crystal & space group & case & theory & remark & volume [Å³ per atom] & measured \\
\hline
Ba5AuZn4 & P4/mmm & +0.75% uniaxial strain along [100] & GGA-PBEsol & - & 31.4 & - \\
monoclinic zinc cadmium sulfide ZnCd$_3$S$_4$ & Pm & - & HSE & - & 24.1 & - \\
monoclinic GeSn$_2$S$_4$Se$_2$ & C2/m & - & HSE06+D3 & - & 23.5 & - \\
Rh & Fm-3m & - & GGA-PBEsol & - & 13.5 & volume = 13.75 Å³/atom (diffraction) \\
monoclinic Ti$_4$Mo$_3$ intermetallic & Cm & +1% (010) biaxial strain & HSE & - & 16.3 & - \\
tetragonal Fe$_2$WCSn & P4/mmm & - & GGA-PBEsol & - & 12.6 & - \\
Pt3AgAu & P1 & - & EAM (force field) & - & 15.5 & - \\
triclinic Ge$_3$SbO$_4$F$_3$ & P1 & - & GGA-PBEsol & - & 16.6 & - \\
orthorhombic Zr$_2$CoNi intermetallic & Amm2 & - & EAM (force field) & doubtful: it relaxed to a cell whose proportions differ from the given one's by over 8% & 16.0 & - \\
orthorhombic magnesium titanium oxide Mg$_2$TiO$_4$ & Imma & -1.6% (010) biaxial strain & r²SCAN & - & 10.4 & - \\
Mg2Hg3S4Se & I-4m2 & - & PET-OMat-S (machine-learned potential) & - & 26.1 & - \\
monoclinic Cd$_3$Sn$_2$Se$_2$Te$_3$ & C2/m & -0.75% (001) biaxial strain & r²SCAN & - & 27.7 & - \\
HgZn4S2Se3 & R3m & -1.6% biaxial strain in the (10-10) plane & r²SCAN & - & 22.3 & - \\
Mg2SnSiN4 & I-42m & +0.5% uniaxial strain along [001] & PET-OMat-S (machine-learned potential) & - & 12.4 & - \\
rhombohedral MgZn$_4$Se$_2$Te$_3$ & R3m & -1% [11$\bar{2}$0] uniaxial strain & GGA-PBEsol & - & 26.5 & - \\
monoclinic Mg$_2$Cd$_2$S$_2$TeSe & Pm & - & HSE & - & 27.3 & - \\
orthorhombic Zn$_3$Hg$_2$S$_4$Te & Imm2 & +0.8% (001) biaxial strain & PET-MAD-S 1.6 (machine-learned potential) & - & 23.8 & - \\
Ga2TeSe4 & I4/m & - & PET-MAD-S 1.6 (machine-learned potential) & - & 26.9 & - \\
rhombohedral MgGeO$_3$ & R3 & R3 atomic arrangement with 88% mixed pairs & GGA-PBEsol & - & 9.6 & MgGeO3 (C2/c): volume = 10.88 Å³/atom (293 K, diffraction) \\
tetragonal Y$_2$SiMoO$_8$ & I$\bar{4}$ & - & HSE & - & 11.5 & - \\
tetragonal cobalt lead germanide Co$_5$PbGe & P4/mmm & - & r²SCAN & doubtful: the cell isn't fully relaxed & 13.9 & - \\
CrS & P63/mmc & - & DFT-LDA & - & 12.2 & volume = 14.81 Å³/atom (diffraction) \\
chalcopyrite AgGaS$_2$ & I$\bar{4}$2d & +1.6% (100) biaxial strain & GGA-PBEsol & - & 21.1 & unstrained AgGaS2 (I-42d): volume = 21.30 Å³/atom (diffraction) \\
NaAuO2 & Cmcm & +1% uniaxial strain along [010] & PET-OMat-S (machine-learned potential) & - & 16.1 & - \\
4H-Ag & P6$_3$/mmc & - & GFN1-xTB (tight binding) & - & 18.9 & volume = 18.04 Å³/atom (diffraction) \\
monoclinic cesium iridium sulfide Cs$_4$IrS$_4$ & C2/m & - & HSE & not the ground state & 36.6 & - \\
monoclinic CdSbO$_2$F & P2$_1$/m & +1% [010] uniaxial strain & SevenNet-l3i5+D3(BJ) (machine-learned potential) & - & 15.6 & - \\
NbNi₄Ru₂Si₁₀W & C2 & at 3 gigapascals & SevenNet-0 (machine-learned potential) & - & 14.1 & - \\
trigonal Mg$_6$STe$_5$ & P3m1 & - & r²SCAN & - & 31.7 & - \\
MgHg3SSe3 & P3m1 & - & SG4 & - & 27.4 & - \\
tetragonal iron cobalt aluminum germanide Fe$_2$Co$_4$AlGe & P4/nmm & - & GGA-PBEsol & - & 11.2 & - \\
Te3As4 & R-3m & - & SCAN+rVV10 & - & 24.9 & - \\